| crystal | symmetry | functional | volume per atom [Å3/atom] | expt. |
|---|---|---|---|---|
| C12H16CuN2O8 | #2 | r²SCAN+rVV10 | 8.5 | - |
| L21 Au2CeIn | - | r2SCAN | 22.6 | volume = 22.28 Å³/atom (diffraction) |
| Mn5Cr(PO4)6 | P1 | r²SCAN+U | 11.9 | - |
| ClFLi | #2 | r²SCAN+rVV10 | 16.3 | - |
| BaPdSr2 | #52 | r2SCAN | 46.5 | - |
| I2PaTe2 | #12 | r²SCAN+rVV10 | 38.1 | - |
| Y2CoZn3 | Cm | r2SCAN | 19.1 | - |
| AlFeIrMn | #216 | r2SCAN | 13.2 | - |